Computed values

Q: What does SevenNet-0 (machine-learned potential) give for Gd3AlC in Pm-3m, #221 ((001) plane strained biaxially by -2.4%)?
A: The V/N is 23.3 Å³ per atom.

Task: estimate the N12 result for Ti4MoWAl6 in C2/m, #12.
Answer: V/N 15.5 Å³ per atom

Task: estimate the r2SCAN+rVV10 result for orthorhombic nickel germanide (uniaxially strained by +3% along [010]).
Answer: V/N 13.2 Å³ per atom
Experiment gives unstrained NiGe (Pnma) a volume of 13.40 Å³/atom (diffraction).

Task: estimate the rev-vdW-DF2 result for silicon diselenide in I-42d, #122.
Answer: V/N 25.6 Å³ per atom
When SiSe2 (Ibam) is measured, the volume is 28.28 Å³/atom (diffraction).

Q: What does r²SCAN give for Ti5Al in Cmmm, #65?
A: The V/N is 16.8 Å³ per atom.

Q: What does r2SCANh give for NaCl-type tin(II) sulfide (remark: doubtful: the cell's symmetry or starting geometry may have kept it from a lower structure)?
A: The V/N is 24.3 Å³ per atom.
In the lab, it shows a volume of 24.39 Å³/atom (diffraction).

Q: What does AM05 give for sulvanite-type copper vanadium telluride in P-43m, #215?
A: The V/N is 25.4 Å³ per atom.

Task: estimate the PBEsol result for ScPdAgZn in Imm2, #44.
Answer: V/N 16.2 Å³ per atom

Q: What does PET-OMat-S (machine-learned potential) give for LaNiCu2 in R3m, #160?
A: The V/N is 18.2 Å³ per atom.

Task: estimate the PBEsol result for PdNi2AuSn2 in Cmmm, #65.
Answer: V/N 17.4 Å³ per atom

Task: estimate the HSE06 result for rhombohedral cadmium metastannate (uniaxially strained by -1.5% along [11-20]).
Answer: V/N 12.9 Å³ per atom

Task: estimate the LDA result for MgAgP in P4/nmm.
Answer: V/N 16.8 Å³ per atom

Q: What does HSE06 give for CaSc2TiO6 in R-3?
A: The V/N is 13.2 Å³ per atom.

Q: What does HSE06 give for ordered HgSe0.25Te0.75 in P3m1, #156?
A: The V/N is 33.9 Å³ per atom.

Q: What does HSE06 give for ordered Pd4Te0.5S0.5 in P-4, #81?
A: The V/N is 15.9 Å³ per atom.

Task: estimate the PET-MAD-S 1.6 (machine-learned potential) result for Sr3Zn2P4 in C2/m, #12.
Answer: V/N 22.8 Å³ per atom

Task: estimate the rVV10 result for BTe in Fmm2.
Answer: V/N 21.6 Å³ per atom

Q: What does r2SCAN+rVV10 give for Bi4Al3GaO12 in P-1, #2?
A: The V/N is 10.9 Å³ per atom.

Q: What does r²SCAN give for LaYSb in P4/nmm?
A: The V/N is 31.4 Å³ per atom.

Q: What does OFR2 give for Ag4SnSb in C2/m, #12?
A: The V/N is 20.1 Å³ per atom.

Q: What does GFN1-xTB (tight binding) give for Al3GaP2As2 in Amm2 (-0.8% uniaxial strain along [100])?
A: The V/N is 21.7 Å³ per atom.

Q: What does HSE06 give for Pt2Al3 in I4/mmm, #139?
A: The V/N is 14.7 Å³ per atom.

Task: estimate the PBEsol result for calcium telluride in P63/mmc, #194.
Answer: V/N 38.6 Å³ per atom
As measured, CaTe (Fm-3m) has a volume of 31.93 Å³/atom (diffraction).

Q: What does PBEsol give for LaHgBiO in P4/nmm?
A: The V/N is 23.3 Å³ per atom.